CoAl<sub>5</sub> (space group P2/m, No. 10), -1% equibiaxial strain in (001) by PET-OMat-S (machine-learned potential) → energy relative to the unstrained cell 1.308 meV/atom, mean in-plane stress, positive in tension -1.466 GPa
HfGeO<sub>4</sub> (space group I4<sub>1</sub>md, No. 109) by DFT-HSE06 → calculated smallest direct gap 3.465 eV
BiAsSTe<sub>2</sub> (space group R3m, No. 160), constrained to the BiSbSTe<sub>2</sub> lattice by PBE+D3(BJ) (remark: doubtful: the gap is so narrow that the bands may be crossed or inverted) → calculated band gap 0.14 eV
AuAg (space group Pm-3m, No. 221) by EAM (force field) → volume 17.2 Å³ per atom
Li8PbO6 (space group R-3), -1.6% uniaxial strain along [0001] by DFT-PBEsol → lattice constant a 5.556 Å, lattice constant c 15.39 Å, density 4.342 g/cm³, mean distance to the nearest neighbour 1.928 Å, shortest distance from O to its first shell of neighbours 1.874 Å, longest distance from O to its first shell of neighbours 2.193 Å [measured: unstrained Li8PbO6 (R-3): a = 5.543, c = 15.63 Å (diffraction)]
KAlSTe (space group Pmm2, No. 25), under an applied pressure of 4.5 GPa by PET-OMat-S (machine-learned potential) → volume 29.1 Å³ per atom
TeSe<sub>5</sub> (space group C2, No. 5), C2 ordering, 17% unlike pairs by PBE+D3(BJ) → formation energy 0.01 eV per atom
InGaAl2P4 (indium gallium aluminum phosphide) (space group Cm), -4.5% biaxial strain in the (001) plane by DFT (LDA) → mean electron effective mass 0.34 electron masses
vacancy-ordered double perovskite Cs2PtCl6 (space group Fm-3m) by TASK → calculated smallest direct gap 2.583 eV [measured: optical gap = 2.16 eV (powder)]
NaLiMo<sub>2</sub>O<sub>4</sub> (space group C2/m, No. 12), -1.6% equibiaxial strain in (100) by DFT-PBEsol (remark: doubtful) → density of states within about 0.2 eV of the Fermi level 0.107 states/eV per atom
Ga<sub>3</sub>AlSbPAs<sub>2</sub> (space group Pm, No. 6), +0.75% equibiaxial strain in (001) by DFT-PBEsol → calculated smallest direct gap 0.402 eV
cubic SrSnO<sub>3</sub> (space group Pm-3m, No. 221) by PET-OMAD-S (machine-learned potential) → bulk modulus 153 GPa
Cr<sub>2</sub>Te<sub>3</sub> (space group R-3, No. 148) by PET-OMat-S (machine-learned potential) → elastic constant C44 32.04 GPa, Poisson's ratio (Hill average) 0.190, longitudinal speed of sound in a polycrystal 3.297 km/s, transverse speed of sound in a polycrystal 2.040 km/s, elastic Debye temperature 228.0 K
La<sub>2</sub>FeAlO<sub>6</sub> (space group R-3, No. 148) by SevenNet-l3i5 (machine-learned potential) (remark: without LO-TO splitting) → highest zone-center phonon frequency 674 cm⁻¹
RuCuAl<sub>4</sub> (space group I422, No. 97) by SevenNet-l3i5 (machine-learned potential) → bulk modulus 106 GPa
Pt6GeSi2 (space group P31m), +2.25% biaxial strain in the (0001) plane, other dimensions held by WC → calculated band gap 0.00 eV
YAlO<sub>3</sub> (space group I4/mcm, No. 140) by DFT-PBEsol → mean electron effective mass 0.62 electron masses
Sr2TiSnO6 (space group I4/m), +1.5% uniaxial strain along [001] by DFT (LDA) (remark: doubtful) → hole mass (harmonic mean over directions) 1.892 m_e
BaPbSn2O6 (space group P4/mmm), -1% uniaxial strain along [110] by DFT-PBE → energy relative to the unstrained cell 1.045 meV/atom, uniaxial stress, positive in tension -2.144 GPa
Ag<sub>2</sub>InSn (space group P4/mmm, No. 123) by DFT-PBEsol → volume 20.3 Å³ per atom
ordered Cd<sub>0.5</sub>Mg<sub>0.5</sub>Te (space group P3m1, No. 156), +0.8% equibiaxial strain in (0001) by DFT-PBEsol → volume 34.1 Å³ per atom
Hf4Se5Te3 (space group Cm), Cm order with 46% unlike pairs by DFT-r2SCAN (remark: doubtful: it includes the strain energy of another functional's geometry) → formation energy -1.32 eV per atom
AlB<sub>2</sub>N<sub>3</sub> (space group Cm, No. 8), +2.4% equibiaxial strain in (001) by MS2 → hole mass (harmonic mean over directions) 1.079 m_e
Nb<sub>3</sub>MoS<sub>8</sub> (space group Cm, No. 8), -1.2% equibiaxial strain in (100) by PBE+D3(BJ) → volume 17.7 Å³ per atom
ordered In<sub>0.75</sub>Al<sub>0.25</sub>N (space group Pm, No. 6), uniaxially strained by +2% along [100], zero transverse strain by DFT-r2SCAN → mean distance to the nearest neighbour 2.035 Å, shortest distance from In to its first shell of neighbours 2.127 Å, longest distance from In to its first shell of neighbours 2.236 Å
Mg<sub>2</sub>CdAsP (space group Pmm2, No. 25), -2.4% [010] uniaxial strain by DFT-PBEsol (remark: doubtful: the average over energy may be far from the value at the Fermi level itself, and can even change the other way) → density of states within about 0.4 eV of the Fermi level 0.143 states/eV per atom
Y<sub>2</sub>In<sub>2</sub>AlN<sub>5</sub> (space group R-3m, No. 166), +3% equibiaxial strain in (0001) by DFT-PBEsol → hole mass (harmonic mean over directions) 0.666 m_e, energy relative to the unstrained cell 25.76 meV/atom, mean in-plane stress, positive in tension 10.68 GPa
Ba<sub>2</sub>BiNbO<sub>6</sub> (space group Pmm2, No. 25) by DFT (LDA) → calculated band gap 1.32 eV [measured: Ba2BiNbO6 (double perovskite, R-3): band gap = 2.8 eV (film, 300 K, UV-vis-NIR absorption)]
Ti<sub>4</sub>SiAl<sub>3</sub> (space group Cmmm, No. 65) by PET-OMAD-S (machine-learned potential) (remark: without LO-TO splitting) → highest zone-center phonon frequency 337 cm⁻¹
TiTaC2 (space group P4/mmm) by DFT-r2SCAN → volume 10.7 Å³ per atom
CdZn<sub>3</sub>Se<sub>2</sub>Te<sub>2</sub> (space group Pm, No. 6), +2.4% equibiaxial strain in (001) by Stillinger-Weber (force field) → energy relative to the unstrained cell 10.35 meV/atom, mean in-plane stress, positive in tension 2.507 GPa
HfGeTe4 (space group Cmc21) by r2SCAN+rVV10 → calculated smallest direct gap 0.549 eV